Computed values

[BEEF-vdW] LaYRu2Co2B4 [C222], -0.75% uniaxial strain along [100]: volume = 13.9 Å³ per atom
[GGA-PBEsol] hexagonal Ca-La compound CaLa [#187]: volume = 36.8 Å³ per atom
[HSE] monoclinic Mn-Sn-Ni compound MnSnNi10 [#12] (remark: doubtful: the cell isn't fully relaxed): volume = 12.0 Å³ per atom
[HSE] ordered cubic perovskite InNbO6Pb2: volume = 13.7 Å³ per atom
[rVV10] trigonal CSe2TaV [#156]: volume = 16.6 Å³ per atom
[r²SCAN] HfPtSi [F-43m], +1% uniaxial strain along [001]: volume = 18.6 Å³ per atom [measured: unstrained HfPtSi (Pnma): volume = 15.91 Å³/atom (diffraction)]
[HSE] orthorhombic Nb-Pd-Ag compound Nb4PdAg [#65]: volume = 17.0 Å³ per atom
[rVV10] trigonal CCl2La2 [#164]: volume = 26.3 Å³ per atom
[SCAN] SrMgAl4 [P6/mmm], +1% uniaxial strain along [11-20]: volume = 22.3 Å³ per atom
[GGA-PBEsol] tetragonal scandium manganese silicide (ScMn2Si2) [#139]: volume = 14.1 Å³ per atom
[PBEsol+D3] cadmium telluride (CdTe), -1.6% uniaxial strain along [110]: volume = 33.5 Å³ per atom [measured: unstrained CdTe (F-43m): volume = 34.01 Å³/atom (diffraction)]
[HSE12s] Ir2Co4AlGa5 [I4/mmm] (remark: doubtful): volume = 13.6 Å³ per atom